Computed values

Task: estimate the MEAM (force field) result for C1 Si7 (Pmm2) (uniaxial [100] strain of -2.4%).
Answer: E_strain 5.184 meV atom⁻¹ and σ_uniaxial (tensile > 0) -3.889 GPa

Q: What does MS-PBEl give for Ta5 V1 (Cmmm)?
A: The electronic density of states near the Fermi level (within about 0.2 eV) is 1.445 states/eV per atom.

Task: estimate the PET-MAD-S 1.6 (machine-learned potential) result for Cd2 Pb2 Se5 Zn1 (R3m) (in the unit cell of Cd2Hg2ZnSe5) (remark: without LO-TO splitting).
Answer: top zone-centre optical mode 242 cm-1

Task: estimate the PBEsol on HSE06 bands + SOC result for Mg1 S3 Zn2 (P3m1).
Answer: isotropically averaged electron mobility μe at 300 K 348.6 cm² V⁻¹ s⁻¹, mobility of electrons within the basal plane at T = 300 K 356.4 cm² V⁻¹ s⁻¹, electron mobility parallel to c at 300 K 333.1 cm² V⁻¹ s⁻¹, one-third of the trace of the hole mobility tensor at 300 K 21.72 cm² V⁻¹ s⁻¹, basal-plane hole mobility at 300 K 29.12 cm² V⁻¹ s⁻¹ and hole mobility μh along [001] at 300 K 6.917 cm² V⁻¹ s⁻¹

Q: What does vdW-DF3-opt2 give for Mg2 Si1 (Fm-3m) (uniaxial [111] strain of -1%)?
A: The average volume per atom is 21.1 Å^3/atom.
In the lab, unstrained Mg2 Si1 (Fm-3m) shows a volume of 21.22 Å³/atom (diffraction).

Q: What does r²SCAN give for Ac1 Te2 Tl1 (R-3m)?
A: The average volume per atom is 40.8 Å^3/atom.

Q: What does rigid-ion Morse (force field) give for Ba1 O3 Ti1 (Amm2) ([010]–[001] shear strain: +1.5%) (remark: doubtful)?
A: The E_strain is 0.435 meV atom⁻¹ and the shear stress is 0.726 GPa.

Q: What does SOGGA11 give for ordered Ga0.75Al0.25P (Amm2) (in the unit cell of Ga3AlAs4)?
A: The calculated direct band gap is 1.077 eV.

Task: estimate the r²SCAN result for CsAgI2 (P4/nmm).
Answer: lowest optical phonon frequency at Γ (imaginary shown as negative) 19.61 cm-1

Q: What does BEEF-vdW give for Al2 Ge1 (P-3m1)?
A: The lowest optical phonon frequency at Γ (imaginary shown as negative) is 184.2 cm-1.

Q: What does r²SCAN give for N3 Rb1 (I4/mcm) (in the unit cell of CsN3) (remark: without LO-TO splitting)?
A: The top zone-centre optical mode is 2078 cm-1.
Measurements on unstrained N3 Rb1 (I4/mcm) find a highest zone-centre phonon of 2008 cm⁻¹ (infrared).

Task: estimate the rVV10 result for C2HgN2S2 (C2/m) (at 0.5 GPa).
Answer: lowest optical phonon frequency at Γ (imaginary shown as negative) 34.84 cm-1